Calculated properties

According to AM05, TiNiPt$_{5}$ [P4/mmm] (remark: doubtful: it includes the strain energy of another functional's geometry) has a formation energy of -0.3 eV per atom.

According to DFT (PBEsol), NbTi2Ru [P4/mmm] has a formation energy of -0.4 eV per atom.

According to TPSS, Au2HgSiSSe3 [Cm] (remark: doubtful: it includes the strain energy of another functional's geometry) has a formation energy of -0.1 eV per atom.

According to HSE06 hybrid DFT, PtPd$_{6}$Ag [Fm$\bar{3}$m] has a formation energy of 0.0 eV per atom.

According to HSE06 hybrid DFT, MnRuAl [P4/nmm] has a formation energy of 0.3 eV per atom.

According to r2SCAN meta-GGA, TlInRuH6 [P312] has a formation energy of 0.0 eV per atom.

According to DFT-LDA, Ta$_{3}$AlB$_{8}$ [P6/mmm] has a formation energy of -0.5 eV per atom.

At the DFT-LDA level, Hf2Co [I4/mcm] shows a formation energy of -0.4 eV per atom.

According to rMS-RPBEl, Y$_{2}$AsBi [P4/nmm] has a formation energy of -0.9 eV per atom.

At the OFR2 level, BaSrLuBiO6 [F-43m] shows a formation energy of -2.5 eV per atom.

At the DFT (PBEsol) level, BaSr$_{2}$NiS$_{4}$ [C2/c] (remark: not the ground state) shows a formation energy of -1.6 eV per atom.

At the rSCAN level, SrAg$_{2}$Se$_{2}$ [I4/mmm] (remark: doubtful: it includes the strain energy of another functional's geometry) shows a formation energy of -0.9 eV per atom.

According to HSE06 hybrid DFT, Mn$_{3}$ZnS$_{2}$Te$_{2}$ [Pm] has a formation energy of -0.9 eV per atom.

At the DFT-LDA level, MgHfAg$_{2}$ [Fm$\bar{3}$m] shows a formation energy of -0.2 eV per atom.

At the r2SCAN meta-GGA level, IrGe [P213] shows a formation energy of -0.1 eV per atom. In experiments on IrGe (Pnma), the formation enthalpy is -0.343 eV per atom (by direct synthesis calorimetry).

According to r2SCAN meta-GGA, SrAl$_{2}$O$_{4}$ [Ama2] has a formation energy of -3.3 eV per atom. Measurements on SrAl2O4 (SOL-A) find a formation enthalpy of -559.4 kcal/mol (298 K).

According to HSE06 hybrid DFT, CdHg$_{2}$ZnTe$_{3}$S [Pm] has a formation energy of -0.4 eV per atom.

At the DFT (PBEsol) level, Ta$_{2}$GaC [R$\bar{3}$m] shows a formation energy of -0.5 eV per atom.

According to DFT-LDA, antiperovskite Sr3PbO [Pm-3m] has a formation energy of -1.8 eV per atom.

At the MACE-MPA-0 (machine-learned potential) level, GeN3Cl [P21/m] (remark: doubtful: it relaxed to a cell whose proportions differ from the given one's by over 8%) shows a formation energy of 0.1 eV per atom.

At the r2SCAN meta-GGA level, Ca$_{2}$NF [R$\bar{3}$m] shows a formation energy of -2.3 eV per atom.

According to r2SCAN meta-GGA, Ga$_{8}$P$_{3}$As$_{4}$Sb [Pm] has a formation energy of -0.4 eV per atom.

At the BEEF-vdW level, B3N2P [P3m1] shows a formation energy of -0.4 eV per atom.

At the rVV10 level, VSCl [C2/m] shows a formation energy of -1.2 eV per atom.

According to r2SCAN meta-GGA, RhPtAl2 [I4/mmm] has a formation energy of -1.1 eV per atom.

According to HSE06 hybrid DFT, PbTi$_{2}$SnO$_{6}$ [Amm2] (remark: doubtful: it includes the strain energy of another functional's geometry) has a formation energy of -2.4 eV per atom.

At the r2SCAN meta-GGA level, YLuTi2N2O4 [C2] shows a formation energy of -2.9 eV per atom.

At the r2SCAN meta-GGA level, Mg2NbPd2Au [I4/mmm] shows a formation energy of -0.5 eV per atom.

At the MACE-MPA-0 (machine-learned potential) level, Cs$_{4}$BeP$_{2}$ [R$\bar{3}$m] shows a formation energy of -0.3 eV per atom.

According to r²SCAN+SOC, ZrAu$_{2}$Ga [I4/mmm] has a formation energy of -0.5 eV per atom.

At the MS-B86bl level, SiGe [P3m1] shows a formation energy of 0.0 eV per atom.

According to DFT-LDA, CaRhGe$_{3}$ [I4mm] has a formation energy of -0.6 eV per atom.